Computed values

compound, space group, case, functional, result, experimental value
Ga2Al2NP3, P1, "neutral Ga-on-P antisite (site 3 of 3), 32-atom cell, from the pure elements", r2SCAN, ΔEf 3.14 eV, -
Ga2ZnCuLa, I-4m2, "Li(Cu), sublattice concentration 1/5", optB88-vdW, electronic density of states near the Fermi level (within about 0.4 eV) 0.443 states/eV per atom, -
(11-20) PdPtMg4Ge2 surface, P-6m2, d_slab = 4.4 Å, optB88-vdW, work function Φ 3.71 eV, -
MgSiO3 post-perovskite, -, -, r2SCAN, volume per atom 8.1 Å3/atom, MgSiO3 (Pbca): volume 10.42 Å³/atom (diffraction)
SrRuPb2O6, P21/c, "(001) surface, 8.3 Å film", r2SCAN, magnetic moment 0.10 μ_B/atom, -
CdZn4S2Te3, R3m, "(11-20) surface, 6.2 Å film", LDA, IP 5.72 eV, -
(110) Al2CuNi2Pt surface, P4mm, d_slab = 8.2 Å, r2SCAN, work function Φ 4.95 eV, -
(110) Au2MnMg surface, Fm-3m, d_slab = 9.0 Å, PBEsol, work function Φ 4.24 eV, -
Cu4Pt3Co, P-1, -, r2SCAN+rVV10, volume per atom 13.0 Å3/atom, -
Pd2Te3, R-3c, "Br(Te), sublattice concentration 1/18", PBEsol, lattice constant a 7.140 Å; unit-cell parameter c 16.16 Å; mean dopant–neighbour distance over the 4 closest atoms 2.809 Å; change in cell volume per atom -0.263 %, -
calcium titanate-type Al2MgO4, -, "In(Al), sublattice concentration 1/12", r2SCAN, calculated maximum bandgap in the neighbourhood of the Fermi energy 5.428 eV; calculated highest occupied to lowest unoccupied eigenvalue gap 5.428 eV, -
AgSbO3, C2/m, "Bi(Sb), sublattice concentration 1/6", DD-RSH-CAM, calculated maximum bandgap in the neighbourhood of the Fermi energy 2.941 eV; calculated highest occupied to lowest unoccupied eigenvalue gap 2.941 eV, "undoped AgSbO3 (ilmenite, R-3): band gap 2.5 eV (ceramic, 300 K, spectroscopic ellipsometry)"